Simulation summary

compound, space group, case, functional, remark, result, measured
AgCdPO4, I-4, at the lattice parameters of NaCdPO4, G0W0+BSE, -, binding energy of the first direct exciton 0.864 eV; RI at 589 nm (incl. excitons) 1.718, -
Ni6AgSb, P-6m2, -, PBEsol, -, "near-Fermi-level density of states (DOS, window half-width ≈ 0.2 eV) 1.351 states/eV per atom; spin polarization ratio near the Fermi energy -29.22 %; G_VRH 61.53 GPa; Young's modulus (Voigt–Reuss–Hill average) 166.7 GPa; single-crystal elastic constant C11 271.0 GPa; single-crystal elastic constant C12 156.4 GPa", -
La3SeS2, P-3m1, -, PBEsol, without LO-TO splitting, highest optical phonon frequency at Γ 266 cm⁻¹, -
NiAlO3, R-3, -, HSE06, -, theoretical energy band gap 0.00 eV, -
ZnS, P3m1, -, EV93, -, theoretical minimum direct energy gap 2.788 eV, "ZnS (sphalerite, F-43m): band gap = 3.6 eV (at Γ)"
Sn2ClF5, I4mm, -, LDA, without LO-TO splitting, highest optical phonon frequency at Γ 527 cm⁻¹, -
Fe4Al3, I4/mmm, +3% strain applied along the [001] axis, MEAM (force field), -, E_strain 3.568 meV per atom; longitudinal stress in uniaxial tension (+) or compression (−) 3.037 GPa, -
MnPd2, Immm, -, TPSS, not the ground state, "near-Fermi-level density of states (DOS, window half-width ≈ 0.2 eV) 0.567 states/eV per atom; Fermi velocity averaged over the Fermi surface 4.891 10⁵ m/s; spin polarization ratio near the Fermi energy -18.65 %; maximum site-projected spin moment 3.972 μB", "MnPd2 (orthorhombic, Pnma): ordered moment = 4 μB (powder, for Mn, sample with 32 at% Mn, neutron diffraction)"
Sr2AsCl, R-3m, under biaxial strain of +1% in the (0001) plane, LDA, doubtful, mean high-frequency relative permittivity 6.501; isotropically averaged refractive index n(λ → ∞) 2.550, -
Mg4HgO5, C2/m, -, r2SCAN, -, average electron effective mass 0.34 mₑ, -
Hf3Ru2Pt, P4/mmm, at the lattice parameters of Hf3Ru2Ni, r2SCAN, -, "near-Fermi-level density of states (DOS, window half-width ≈ 0.2 eV) 0.613 states/eV per atom", -
Re4S3Se5, P3m1, -, rVV10, -, lowest optical phonon frequency at Γ (imaginary shown as negative) 14.05 cm⁻¹, -
TiTa2C2, Immm, -, r2SCAN, without LO-TO splitting, highest optical phonon frequency at Γ 653 cm⁻¹, -
AgCN, P6mm, -, optB88-vdW, doubtful: it relaxed to a cell whose proportions differ from the given one's by over 8%, lowest optical phonon frequency at Γ (imaginary shown as negative) 140.0 cm⁻¹, -
MgCd2Zn2S5, Imm2, -0.5% biaxial strain in the (001) plane, PBEsol, -, average volume per atom 21.9 Å3/atom, -
L12 FePt3, -, "+3% strain along [110], no Poisson relaxation", MACE-MPA-0 (machine-learned potential), not the ground state, lowest optical phonon frequency at Γ (imaginary shown as negative) 101.5 cm⁻¹, -
Al5PN2Sb2, Imm2, -, LDA, -, heat of formation -0.48 eV/atom, -
NiPtPd8Bi2, C2/m, P = 4.5 GPa, vdW-DF3-opt2, -, theoretical energy band gap 0.00 eV, -
LiCdBi, F-43m, -, LDA, -, longitudinal wave speed cL in a polycrystal 3.026 km/s; polycrystalline transverse sound velocity 1.605 km/s; Debye temperature derived from elastic moduli 182.2 K, -
CdZnSi2SbP3, P1, P = 4 GPa, MACE-MPA-0 (machine-learned potential), -, lowest optical phonon frequency at Γ (imaginary shown as negative) 55.53 cm⁻¹, -
Sr3SnSe4, Cmmm, -, r2SCAN, -, mass density 4.786 g cm⁻³; mean NN distance 3.104 Å; unit-cell parameter a 8.816 Å; unit-cell edge length b 12.46 Å; length of lattice vector c 4.405 Å; average of the 6 shortest interatomic distances from the Sr site 3.124 Å, -
Ti3MoGa2, P4/mmm, -, PBEsol, doubtful, free-carrier plasma energy in the c direction 1.809 eV, -
BaZnCuSi, R3m, -, r2SCAN+SOC, -, "near-Fermi-level density of states (DOS, window half-width ≈ 0.2 eV) 0.574 states/eV per atom; Fermi velocity averaged over the Fermi surface 4.332 10⁵ m/s", -
Ga4PAs2Sb, P-42m, -, PET-OMAD-S (machine-learned potential), -, compression modulus 62 GPa, -
V3S2Se3Te, Cm, -, r2SCAN+D3(BJ), -, heat of formation -0.85 eV/atom, -
Mo2O2BrCl7, P1, -, r2SCAN+D3(BJ), -, highest zone-center phonon frequency of the computed cell 1004 cm⁻¹; formation energy referenced to the I4 phases of MoOCl4 and MoOBr4 1.158 meV per atom, -
CdZn4Se5, R3m, under biaxial strain of -1.5% in the (0001) plane, HSE06, -, strain perpendicular to the (0001) plane 0.988 %, -
orthorhombic SnS, Pnma, +2% strain applied along the [001] axis, optPBE-vdW, -, average volume per atom 26.5 Å3/atom, unstrained SnS (Pnma): volume = 24.19 Å³/atom (diffraction)
Ag4S3O3, P1, under biaxial strain of -1% in the (100) plane, PBEsol, -, average volume per atom 16.1 Å3/atom, -
V2Pd2C, R-3m, -, PBEsol, -, electron-phonon resistivity at 300 K 21.4 μΩ·cm, -
Y3Cu2Ag, P4/mmm, -, PET-MAD-S 1.6 (machine-learned potential), -, average volume per atom 21.8 Å3/atom, -
Ta3W6NbMo2, Immm, -, PBEsol, -, heat of formation -0.11 eV/atom, -